Within r²SCAN, Sc4OsPt3 (space group Im-3m) is found to have a density of 11.47 g/cm³, an energy above competing phases of 20 meV/atom, a cohesive energy of 6.28 eV/atom and a states at Fermi level of 0.45 per eV per atom.

tetragonal HfSiO$_{4}$ (space group I4$_{1}$/amd) was studied in r²SCAN, where its static dielectric constant equals 11.4. Experiment gives HfSiO4 (I41/amd) a static permittivity of 9.71 (powder, LCR meter at 1 MHz).

CaMn2Bi2 (space group P-3m1) was studied in Boltzmann equation in r²SCAN, where its share of the lattice thermal conductivity that is tunnelling between modes at 300 K by the Boltzmann equation in r2SCAN equals 1.84 % and its mean width of the phonons, as a share of their frequency, at 300 K by the Boltzmann equation in r2SCAN equals 1.28 %.

Within r²SCAN+rVV10, orthorhombic KTbCdTe$_{3}$ (potassium terbium cadmium telluride) (space group Cmcm) is found to have a density of 5.68 g/cm³ and an energy above competing phases of 21 meV/atom.

The (10-14) surface plane of rhombohedral CdSn$_{2}$As$_{2}$ (cadmium tin arsenide) (space group R-3m) was studied in r²SCAN+rVV10, where its work function equals 4.56 eV.

Within r²SCAN, tetragonal Ho$_{5}$ZnSe$_{4}$ (holmium zinc selenide) (space group I4/m) (remark: 4f moments left out) is found to have a magnetic moment of 0.00 μB per atom.

Within r²SCAN+rVV10, orthorhombic Sr$_{2}$Si is found to have a magnetic moment of 0.00 μB per atom.

Within r²SCAN, hexagonal Ba$_{3}$MgTa$_{2}$O$_{9}$ (barium magnesium tantalum oxide) (space group P6$_{3}$/mmc) (temperature: 300) is found to have a lattice thermal conductivity in its best direction at 300 K by the Boltzmann equation in r2SCAN of 3.20 W/(m K), a mean lattice thermal conductivity with one isotope of each element at 300 K by the Boltzmann equation in r2SCAN of 3.24 W/(m K), a share of the heat-carrying phonons' scattering that is by four-phonon collisions at 300 K by the Boltzmann equation in r2SCAN of 10.3 %, a free path beyond which half of the heat is carried at 300 K by the Boltzmann equation in r2SCAN of 21.3 nm, a lattice thermal conductivity along a at 300 K by the Boltzmann equation in r2SCAN of 3.20 W/(m K) and a lattice thermal conductivity along b at 300 K by the Boltzmann equation in r2SCAN of 3.20 W/(m K).

Within r²SCAN, orthorhombic ScHfGaGe$_{3}$ (scandium hafnium gallium germanide) (space group Amm2) is found to have a magnetic moment of 0.00 μB per atom.

scheelite-type NaNdW$_{2}$O$_{8}$ (space group I-4) was studied in DD-r²SCANH (remark: 4f levels left out), where its excess of the least direct gap over the band gap by DD-r2SCANH equals 0.07 eV.

an A15 Zr$_{3}$Au(210) slab (space group Pm-3n) was studied in r²SCAN, where its work function equals 3.70 eV.

monoclinic FeNiAs$_{4}$ (iron nickel arsenide) (space group P2/m) was studied in r²SCAN, where its magnetic moment equals 0.00 μB per atom.

Within Boltzmann equation in r²SCAN+U, with V's mass set to 146, Ga2VO4 (space group P4122) (temperature: 300, mass of: V, mass: 146.0) is found to have a mean width of the phonons, as a share of their frequency, at 300 K by the Boltzmann equation in r2SCAN+U, with one element's mass changed of 0.94 %, a share of the lattice thermal conductivity that is tunnelling between modes at 300 K by the Boltzmann equation in r2SCAN+U, with one element's mass changed of 1.35 %, a share of the heat-carrying phonons' scattering that is by four-phonon collisions at 300 K by the Boltzmann equation in r2SCAN+U, with one element's mass changed of 2.3 % and a free path beyond which half of the heat is carried at 300 K by the Boltzmann equation in r2SCAN+U, with one element's mass changed of 265.3 nm.

monoclinic Tm$_{2}$C$_{2}$Te (space group C2/m) was studied in r²SCAN+rVV10, where its formation energy equals -0.95 eV per atom.

Within r²SCAN+U, with HSE06's ε∞, kagome-staircase Ni$_{3}$V$_{2}$O$_{8}$ is found to have a highest vibration at Γ, with the longitudinal shift of 934 cm⁻¹.

Ti4GeSb2 (space group I4/mcm) was studied in r²SCAN, where its bulk modulus equals 91 GPa.

Within HSE06, tetragonal MnGa$_{2}$Se$_{4}$ (manganese gallium selenide) (space group I-42m) is found to have a free path beyond which half of the heat is carried at 300 K by the Boltzmann equation in HSE06 of 89.7 nm and a share of the heat-carrying phonons' scattering that is by four-phonon collisions at 300 K by the Boltzmann equation in HSE06 of 9.2 %.

wurtzite-stannite Ag$_{2}$HgGeS$_{4}$ was studied in r²SCAN, where its bulk modulus equals 58 GPa.

Within phonons alone in r²SCAN, at 300 K, tetragonal NiRh$_{2}$Zn$_{3}$ intermetallic (space group P4/mmm) is found to have a mean free path of electrons at 300 K in r2SCAN of 19.5 nm.

tetragonal AgCuZnSiTe$_{4}$ (space group I-4) was studied in r²SCAN+rVV10, where its lattice thermal conductivity along a at 300 K by the Boltzmann equation in r2SCAN equals 2.97 W/(m K), its lattice thermal conductivity along b at 300 K by the Boltzmann equation in r2SCAN equals 2.97 W/(m K), its lattice thermal conductivity along c at 300 K by the Boltzmann equation in r2SCAN equals 2.34 W/(m K), its free path beyond which half of the heat is carried at 300 K by the Boltzmann equation in r2SCAN equals 69.1 nm, its mean lattice thermal conductivity with one isotope of each element at 300 K by the Boltzmann equation in r2SCAN equals 2.80 W/(m K) and its share of the heat-carrying phonons' scattering that is by four-phonon collisions at 300 K by the Boltzmann equation in r2SCAN equals 17.6 %.

Within HSE06, orthorhombic K$_{2}$AuSb (potassium gold antimonide) (space group Cmcm) is found to have a theoretical least direct gap of 1.59 eV.

cubic CaPo (space group Fm-3m) was studied in derived from AMSET without the carriers' screening of phonons (r²SCAN's bands fitted to HSE06's, with spin-orbit coupling), and from the phonons' Boltzmann equation (r²SCAN), where its peak figure of merit with holes at 600 K for the lattice scaled from 300 K equals 0.097.

trigonal LiZr$_{3}$Te$_{6}$ (lithium zirconium telluride) (space group P-31m) was studied in r²SCAN+rVV10, from the Fermi surface, where its mean plasma frequency equals 2.63 eV.

Within G0W0 from r²SCAN, cubic Cs$_{2}$AgSbCl$_{6}$ is found to have an electrons' onset of fast impact ionisation by G0W0 of 7.09 eV, a theoretical band gap by G0W0, as the ionisation rates use it of 2.70 eV, a holes' onset of fast impact ionisation by G0W0 of 5.8 eV and a lifetime of electrons 15 eV above the conduction bottom by G0W0 of 1.34 fs.